Calculated properties

When rhombohedral Zr₂Ti₃ (R-3m) is calculated with EAM (force field), the elastic constant C44 is 21.41 GPa. When tetragonal HgClI (P-4m2) is calculated with PET-OMat-S+D3(BJ) (machine-learned potential), the elastic constant C11 is 34.16 GPa, the elastic constant C12 is 9.52 GPa, the elastic constant C13 is 13.86 GPa, the elastic constant C33 is 14.58 GPa and the elastic constant C44 is -2.92 GPa. When a sheet of GeCrTe3 (+1.2% biaxial strain in its plane) is calculated with DFT-HSE06, the magnetic moment is 0.6 μB per atom. When trigonal CuZnO₂ (P3m1) is calculated with DFT-PBEsol, the density of states within about 0.2 eV of the Fermi level is 0.659 states/eV per atom and the mean Fermi velocity is 2.168 10⁵ m/s. When trigonal MnCoSeTe (P3m1) (+0.5% uniaxial deformation along [0001]) is calculated with DFT-PBEsol, the mean transverse strain is -0.214 %. We ran GFN1-xTB (tight binding) on trigonal BiTe (P-3m1) and found that its volume is 31 Å³ per atom. As measured, it has a volume of 33.94 Å³/atom (diffraction). We ran SevenNet-l3i5 (machine-learned potential) on orthorhombic RhCu₂Al₃ (Fmm2) and found that its volume is 14 Å³ per atom. When trigonal ZrPtSe₄ (P-3m1) ((0001)-plane biaxial strain: +1.6%) is calculated with GFN1-xTB (tight binding) (remark: doubtful: it relaxed to a cell whose proportions differ from the given one's by over 8%), the volume is 21 Å³ per atom. When rhombohedral CsLuS₂ (R-3m) is calculated with DFT (LDA), the hole mass (harmonic mean over directions) is 0.492 m_e. We ran DFT-PBE on cubic Tl₃SbCl₆ (Fm-3m) (at a pressure of 6 GPa) and found that its volume is 30 Å³ per atom. We ran DFT-r2SCAN on cubic perovskite CaHfO3 (Pm-3m) (at 8 GPa) (remark: doubtful) and found that its hole mass (harmonic mean over directions) is 1.232 m_e. We ran SevenNet-l3i5 (machine-learned potential) on InAlO3 (R3c) and found that its volume is 11 Å³ per atom. When a 2D sheet of TiReS₂Se₂ is calculated with DFT-PBE, the mean distance to the nearest neighbour is 2.434 Å, the height between the outermost atoms is 3.394 Å, the lattice constant a is 3.274 Å, the lattice constant b is 5.748 Å and the mean distance from the Ti site to its 6 nearest neighbours is 2.494 Å. When 1H-CaAlSi is calculated with DFT-r2SCAN, the density of states within about 0.2 eV of the Fermi level is 0.324 states/eV per atom and the mean Fermi velocity is 6.793 10⁵ m/s. When rhombohedral Sc₂InAlN₄ (R-3m) ((0001)-plane biaxial strain: +1.2%) is calculated with DFT-PBE, the hole mass (harmonic mean over directions) is 0.653 m_e. We ran WC on a 2D sheet of ZrSnS₄ and found that its electron affinity is 6.3 eV. When fcc Au (+1.6% biaxial strain in (001), no Poisson relaxation) is calculated with PET-OMAD-S (machine-learned potential), the energy relative to the unstrained cell is 8.559 meV/atom and the mean in-plane stress, positive in tension is 4.844 GPa. When rock-salt SnS is calculated with vdW-DF2, the shear modulus (Hill average) is 29.33 GPa, the Young's modulus (Hill average) is 72.96 GPa and the energy relative to the Pnma structure is 16.59 meV/atom. When SnS (Pnma) is measured, the shear modulus is 23.11 GPa (polycrystal, 97% dense, ultrasonic speeds) and the Young's modulus is 39.6 GPa (ultrasonic pulse echo). We ran HSE06@PBE on orthorhombic BaSrPdO₃ (Imm2) (at a pressure of 6 GPa) and found that its calculated band gap is 2.2 eV. We ran rev-vdW-DF2 on trigonal Ge₂SbGaTe₅ (P3m1) (-1.5% biaxial strain in (0001), no Poisson relaxation) and found that its density of states within about 0.2 eV of the Fermi level is 0.308 states/eV per atom, its energy relative to the unstrained cell is 4.700 meV/atom and its mean in-plane stress, positive in tension is -1.646 GPa. We ran MACE-MPA-0 (machine-learned potential) on trigonal Cu₂ZnHfO₄ (P-3m1) and found that its elastic constant C44 is 1.43 GPa. When NaLiMg2Pd2H6 (P-3m1) is calculated with DFT-r2SCAN, the formation energy is -0.2 eV per atom. We ran PET-MAD-S 1.6 (machine-learned potential) on C15 YAl₂ ((001)-plane biaxial strain: -0.5%) and found that its energy relative to the unstrained cell is 0.592 meV/atom and its mean in-plane stress, positive in tension is -0.922 GPa. We ran DFT-PBE on α-LiAlO₂ ((0001)-plane biaxial strain: -1%) and found that its volume is 8 Å³ per atom. As measured, unstrained LiAlO2 (P41212) has a volume of 10.52 Å³/atom (diffraction).